Q: What does PET-OMAD-S (machine-learned potential) give for AlBAs2 in P-4m2?
A: The arithmetic mean of the Voigt and Reuss shear moduli is 52.17 GPa, the Hill Young's modulus EH is 131.4 GPa, the elastic stiffness coefficient c11 is 165.8 GPa, the elastic stiffness coefficient c12 is 34.10 GPa, the elastic stiffness coefficient c13 is 63.23 GPa and the elastic stiffness coefficient c33 is 168.5 GPa.

Task: estimate the PET-OMAD-S (machine-learned potential) result for GaP.
Answer: arithmetic mean of the Voigt and Reuss shear moduli 45.11 GPa, Hill Young's modulus EH 113.6 GPa, elastic stiffness coefficient c11 119.0 GPa, elastic stiffness coefficient c12 58.14 GPa, elastic stiffness coefficient c44 58.74 GPa and Poisson's ratio from the Hill-averaged bulk and shear moduli 0.259
In the lab, it shows a shear modulus of 56 GPa (polycrystal, 298 K), a Young's modulus of 140 GPa, a C11 of 140.5 GPa (cubic), a C12 of 62 GPa (zincblende, 300 K), a C44 of 70.47 GPa (zincblende, single crystal, 300 K, n-type, 1-8e16 cm-3) and a Poisson's ratio of 0.307 (zincblende).

Task: estimate the PET-OMAD-S (machine-learned potential) result for GaIn2Sb3 in I-4m2, tetragonal.
Answer: arithmetic mean of the Voigt and Reuss shear moduli 22.13 GPa, Hill Young's modulus EH 56.93 GPa, elastic stiffness coefficient c11 78.04 GPa, elastic stiffness coefficient c12 21.06 GPa, elastic stiffness coefficient c13 34.81 GPa and elastic stiffness coefficient c33 61.46 GPa

Q: What does Stillinger-Weber (force field) give for HgCd2SeTe2 in I-4m2, tetragonal?
A: The arithmetic mean of the Voigt and Reuss shear moduli is 20.48 GPa, the Hill Young's modulus EH is 53.46 GPa, the elastic stiffness coefficient c11 is 74.76 GPa, the elastic stiffness coefficient c12 is 26.81 GPa, the elastic stiffness coefficient c13 is 35.31 GPa and the elastic stiffness coefficient c33 is 67.68 GPa.

Q: What does PET-OMAD-S (machine-learned potential) give for defect chalcopyrite Ga2ZnS4?
A: The arithmetic mean of the Voigt and Reuss shear moduli is 30.67 GPa, the Hill Young's modulus EH is 75.43 GPa, the elastic stiffness coefficient c11 is 68.78 GPa, the elastic stiffness coefficient c12 is 31.39 GPa, the elastic stiffness coefficient c13 is 35.34 GPa and the elastic stiffness coefficient c33 is 78.25 GPa.

Q: What does PET-OMAD-S (machine-learned potential) give for Au (under 6 GPa pressure)?
A: The arithmetic mean of the Voigt and Reuss shear moduli is 24.46 GPa, the Hill Young's modulus EH is 70.47 GPa, the elastic stiffness coefficient c11 is 215.5 GPa, the elastic stiffness coefficient c12 is 188.0 GPa, the elastic stiffness coefficient c44 is 35.95 GPa and the Poisson's ratio from the Hill-averaged bulk and shear moduli is 0.440.
In the lab, Au (Fm-3m) at ambient pressure shows a shear modulus of 27 GPa (approximate value), a Young's modulus of 77 GPa (298 K, commercially pure) and a C11 of 186 GPa (single crystal, 298 K, adiabatic). In the lab, Au (fcc, Fm-3m) at ambient pressure shows a C12 of 157 GPa (single crystal, 298 K), a C44 of 42 GPa (298 K) and a Poisson's ratio of 0.42 (as drawn).

Task: estimate the PET-OMAD-S (machine-learned potential) result for Al5WTi2 in P4/mmm, tetragonal.
Answer: arithmetic mean of the Voigt and Reuss shear moduli 68.03 GPa, Hill Young's modulus EH 172.5 GPa, elastic stiffness coefficient c11 180.7 GPa, elastic stiffness coefficient c12 120.5 GPa, elastic stiffness coefficient c13 84.75 GPa and elastic stiffness coefficient c33 177.4 GPa

Task: estimate the PET-OMAD-S (machine-learned potential) result for Ge3C in P-4m2, tetragonal.
Answer: arithmetic mean of the Voigt and Reuss shear moduli 57.45 GPa, Hill Young's modulus EH 145.4 GPa, elastic stiffness coefficient c11 168.7 GPa, elastic stiffness coefficient c12 61.88 GPa, elastic stiffness coefficient c13 74.49 GPa and elastic stiffness coefficient c33 170.9 GPa

Task: estimate the PBEsol result for wurtzite BeO (under 10 GPa pressure).
Answer: arithmetic mean of the Voigt and Reuss shear moduli 161.5 GPa, Hill Young's modulus EH 400.2 GPa, elastic stiffness coefficient c11 485.4 GPa, elastic stiffness coefficient c12 162.0 GPa and elastic stiffness coefficient c13 118.9 GPa
Experiment gives BeO (P63mc) at ambient pressure a C11 of 460.6 GPa (single crystal, 300 K) and a C12 of 126.5 GPa (single crystal, 300 K). Experiment gives BeO (bromellite, P63mc) at ambient pressure a shear modulus of 161.8 GPa (ultrasonic). Experiment gives BeO (hexagonal, P63mc) at ambient pressure a Young's modulus of 380 GPa. Experiment gives BeO (wurtzite, P63mc) at ambient pressure a C13 of 88.48 GPa (single crystal, 298 K, adiabatic).

Task: estimate the r2SCAN result for vacancy-ordered double perovskite PtCs2Cl6.
Answer: arithmetic mean of the Voigt and Reuss shear moduli 7.23 GPa, Hill Young's modulus EH 18.25 GPa, elastic stiffness coefficient c11 20.33 GPa, elastic stiffness coefficient c12 9.03 GPa and elastic stiffness coefficient c44 8.52 GPa

Q: What does PBEsol give for AlYScN3 in P3m1, trigonal?
A: The arithmetic mean of the Voigt and Reuss shear moduli is 125.4 GPa, the Hill Young's modulus EH is 312.0 GPa, the elastic stiffness coefficient c11 is 374.3 GPa, the elastic stiffness coefficient c12 is 129.5 GPa and the elastic stiffness coefficient c13 is 97.61 GPa.

Q: What does PET-OMAD-S (machine-learned potential) give for InAl3 in Pm-3m, cubic?
A: The arithmetic mean of the Voigt and Reuss shear moduli is 16.73 GPa, the Hill Young's modulus EH is 46.23 GPa, the largest normal-mode wavenumber at the simulation cell's Brillouin-zone center is 228.0 cm-1, the mixing energy relative to Al and In in the Fm-3m structure is 132.5 meV/atom, the Poisson's ratio from the Hill-averaged bulk and shear moduli is 0.382 and the polycrystalline longitudinal sound velocity is 4.479 km s⁻¹.

Q: What does PBEsol give for antifluorite K2S?
A: The arithmetic mean of the Voigt and Reuss shear moduli is 10.01 GPa, the Hill Young's modulus EH is 25.75 GPa, the elastic stiffness coefficient c11 is 36.03 GPa, the elastic stiffness coefficient c12 is 12.09 GPa, the elastic stiffness coefficient c44 is 8.88 GPa and the largest normal-mode wavenumber at the simulation cell's Brillouin-zone center is 186.4 cm-1.

Q: What does PET-MAD-S 1.6 (machine-learned potential) give for IrCu3 in Pm-3m, cubic?
A: The arithmetic mean of the Voigt and Reuss shear moduli is 75.41 GPa, the Hill Young's modulus EH is 199.9 GPa, the largest normal-mode wavenumber at the simulation cell's Brillouin-zone center is 244.7 cm-1, the mixing energy relative to Ir and Cu in the Fm-3m structure is 65.61 meV/atom, the Poisson's ratio from the Hill-averaged bulk and shear moduli is 0.326 and the polycrystalline longitudinal sound velocity is 4.732 km s⁻¹.

Task: estimate the PET-OMAD-S (machine-learned potential) result for D022 VAl3 in I4/mmm.
Answer: arithmetic mean of the Voigt and Reuss shear moduli 91.28 GPa, Hill Young's modulus EH 216.8 GPa, Poisson's ratio from the Hill-averaged bulk and shear moduli 0.188, polycrystalline longitudinal sound velocity 7.899 km s⁻¹, S-wave velocity of the polycrystalline material 4.898 km s⁻¹ and Debye temperature derived from elastic moduli 661.0 K

Task: estimate the PET-OMAD-S+D3(BJ) (machine-learned potential) result for BaCl2 in Fm-3m, cubic (at the lattice parameters of SrCl2).
Answer: arithmetic mean of the Voigt and Reuss shear moduli 8.26 GPa, Hill Young's modulus EH 23.77 GPa, elastic stiffness coefficient c11 85.10 GPa, elastic stiffness coefficient c12 54.56 GPa, elastic stiffness coefficient c44 5.33 GPa and Poisson's ratio from the Hill-averaged bulk and shear moduli 0.439

Task: estimate the PET-OMAD-S (machine-learned potential) result for Ca2SeS in P4/mmm, tetragonal.
Answer: arithmetic mean of the Voigt and Reuss shear moduli 36.16 GPa, Hill Young's modulus EH 88.65 GPa, largest normal-mode wavenumber at the simulation cell's Brillouin-zone center 220.8 cm-1, energy of mixing ΔE_mix (reference states: CaS and CaSe, both in space group Fm-3m) 15.35 meV/atom, Poisson's ratio from the Hill-averaged bulk and shear moduli 0.226 and polycrystalline longitudinal sound velocity 5.533 km s⁻¹

Task: estimate the PET-OMAD-S (machine-learned potential) result for NbTa in Pm-3m, cubic.
Answer: arithmetic mean of the Voigt and Reuss shear moduli 20.14 GPa, Hill Young's modulus EH 57.98 GPa, largest normal-mode wavenumber at the simulation cell's Brillouin-zone center 196.1 cm-1, mixing energy relative to Nb and Ta in the Im-3m structure 2.624 meV/atom, Poisson's ratio from the Hill-averaged bulk and shear moduli 0.440 and polycrystalline longitudinal sound velocity 3.800 km s⁻¹

Task: estimate the PET-OMAD-S (machine-learned potential) result for MoSrSe4 in I4_1/a, tetragonal.
Answer: arithmetic mean of the Voigt and Reuss shear moduli 8.75 GPa, Hill Young's modulus EH 24.15 GPa, elastic stiffness coefficient c11 50.45 GPa, elastic stiffness coefficient c12 28.66 GPa, elastic stiffness coefficient c13 25.90 GPa and elastic stiffness coefficient c33 42.14 GPa

Task: estimate the PBEsol result for GaScIn2N4 in R-3m.
Answer: arithmetic mean of the Voigt and Reuss shear moduli 105.7 GPa, Hill Young's modulus EH 268.8 GPa, elastic stiffness coefficient c11 351.5 GPa, elastic stiffness coefficient c12 141.2 GPa and elastic stiffness coefficient c13 99.21 GPa

Task: estimate the SevenNet-0 (machine-learned potential) result for hexagonal PdTe.
Answer: arithmetic mean of the Voigt and Reuss shear moduli 6.53 GPa, Hill Young's modulus EH 19.17 GPa, elastic stiffness coefficient c11 100.4 GPa, elastic stiffness coefficient c12 93.72 GPa, elastic stiffness coefficient c13 92.50 GPa and elastic stiffness coefficient c33 116.4 GPa

Task: estimate the PET-OMat-S+D3(BJ) (machine-learned potential) result for Al2GaP2Sb in I-4m2, tetragonal.
Answer: arithmetic mean of the Voigt and Reuss shear moduli 36.54 GPa, Hill Young's modulus EH 93.55 GPa, elastic stiffness coefficient c11 128.1 GPa, elastic stiffness coefficient c12 28.94 GPa, elastic stiffness coefficient c13 54.77 GPa and elastic stiffness coefficient c33 105.3 GPa

Task: estimate the PET-OMAD-S (machine-learned potential) result for LiPtAl2 in Fm-3m.
Answer: arithmetic mean of the Voigt and Reuss shear moduli 50.06 GPa, Hill Young's modulus EH 132.0 GPa, elastic stiffness coefficient c11 143.5 GPa, elastic stiffness coefficient c12 109.7 GPa, elastic stiffness coefficient c44 99.41 GPa and Poisson's ratio from the Hill-averaged bulk and shear moduli 0.318

Task: estimate the r2SCAN result for zinc-blende BeS.
Answer: arithmetic mean of the Voigt and Reuss shear moduli 69.05 GPa, Hill Young's modulus EH 167.1 GPa, elastic stiffness coefficient c11 162.1 GPa, elastic stiffness coefficient c12 62.83 GPa and elastic stiffness coefficient c44 86.18 GPa

Task: estimate the SevenNet-0 (machine-learned potential) result for AlCuAgTi in P4mm, tetragonal (remark: doubtful: it relaxed to a cell whose proportions differ from the given one's by over 8%).
Answer: arithmetic mean of the Voigt and Reuss shear moduli 37.29 GPa, Hill Young's modulus EH 102.0 GPa, elastic stiffness coefficient c11 155.9 GPa, elastic stiffness coefficient c12 109.8 GPa, elastic stiffness coefficient c13 119.7 GPa and elastic stiffness coefficient c33 145.3 GPa

Q: What does PET-OMAD-S (machine-learned potential) give for Be in P6_3/mmc, hexagonal?
A: The arithmetic mean of the Voigt and Reuss shear moduli is 133.7 GPa, the Hill Young's modulus EH is 292.1 GPa, the elastic stiffness coefficient c11 is 280.3 GPa, the elastic stiffness coefficient c12 is 39.38 GPa, the elastic stiffness coefficient c13 is 32.03 GPa and the elastic stiffness coefficient c33 is 308.3 GPa.
As measured, it has a shear modulus of 147 GPa, a Young's modulus of 287 GPa (293 K), a C11 of 298.2 GPa (hexagonal), a C12 of 26.7 GPa (hcp, single crystal, 298 K), a C13 of 14 GPa (hcp, single crystal, 298 K) and a C33 of 336.4 GPa (single crystal, 298 K, adiabatic).

Q: What does PBEsol give for CsCl-type RuSi?
A: The arithmetic mean of the Voigt and Reuss shear moduli is 119.3 GPa, the Hill Young's modulus EH is 313.4 GPa, the elastic stiffness coefficient c11 is 540.3 GPa, the elastic stiffness coefficient c12 is 149.0 GPa, the elastic stiffness coefficient c44 is 84.71 GPa and the Poisson's ratio from the Hill-averaged bulk and shear moduli is 0.313.

Q: What does PBEsol give for wurtzite GaN in P63mc (-1.6% biaxial strain in the (11-20) plane)?
A: The arithmetic mean of the Voigt and Reuss shear moduli is 106.7 GPa, the Hill Young's modulus EH is 273.4 GPa, the elastic strain energy is 7.868 meV/atom, the Poisson's ratio from the Hill-averaged bulk and shear moduli is 0.281 and the polycrystalline longitudinal sound velocity is 7.491 km s⁻¹.
In the lab, GaN (P63mc) shows a Poisson's ratio of 0.23 (biaxial strain, survey of literature data, x-ray lattice strain). In the lab, unstrained GaN (P63mc) shows a Young's modulus of 323 GPa (single crystal, 298 K) and a longitudinal speed of sound of 7.799 km/s (single crystal, average of measured single-crystal elastic constants). In the lab, unstrained GaN (hexagonal, P63mc) shows a shear modulus of 121 GPa (Voigt average of measured single-crystal stiffnesses).

Task: estimate the vdW-DF-C09 result for antifluorite Li2Se.
Answer: arithmetic mean of the Voigt and Reuss shear moduli 25.55 GPa, Hill Young's modulus EH 59.83 GPa, elastic stiffness coefficient c11 64.12 GPa, elastic stiffness coefficient c12 13.37 GPa and elastic stiffness coefficient c44 25.67 GPa

Task: estimate the PET-OMAD-S (machine-learned potential) result for rock-salt ScSb (under 1.5 GPa pressure).
Answer: arithmetic mean of the Voigt and Reuss shear moduli 38.11 GPa, Hill Young's modulus EH 98.11 GPa, elastic stiffness coefficient c11 185.8 GPa, elastic stiffness coefficient c12 22.42 GPa, elastic stiffness coefficient c44 21.58 GPa and Poisson's ratio from the Hill-averaged bulk and shear moduli 0.287

Task: estimate the PBEsol result for zinc-blende ZnSe in F-43m (at 1 GPa).
Answer: arithmetic mean of the Voigt and Reuss shear moduli 28.70 GPa, Hill Young's modulus EH 75.79 GPa, elastic stiffness coefficient c11 93.76 GPa, elastic stiffness coefficient c12 58.65 GPa and elastic stiffness coefficient c44 39.89 GPa
Experiment gives ZnSe (F-43m) at ambient pressure a shear modulus of 29.1 GPa and a Young's modulus of 70 GPa (CVD material). Experiment gives ZnSe (cubic ZnS structure, F-43m) at ambient pressure a C11 of 81 GPa. Experiment gives ZnSe (cubic, F-43m) at ambient pressure a C44 of 39.6 GPa. Experiment gives ZnSe (zinc blende, F-43m) at ambient pressure a C12 of 50.6 GPa.

Task: estimate the PBEsol result for half-Heusler CoTiSb.
Answer: arithmetic mean of the Voigt and Reuss shear moduli 81.81 GPa, Hill Young's modulus EH 209.1 GPa, elastic stiffness coefficient c11 286.1 GPa, elastic stiffness coefficient c12 92.00 GPa and elastic stiffness coefficient c44 72.97 GPa
In experiments on it, the Young's modulus is 196 GPa (half-Heusler, polycrystal, spark plasma sintered, PEM).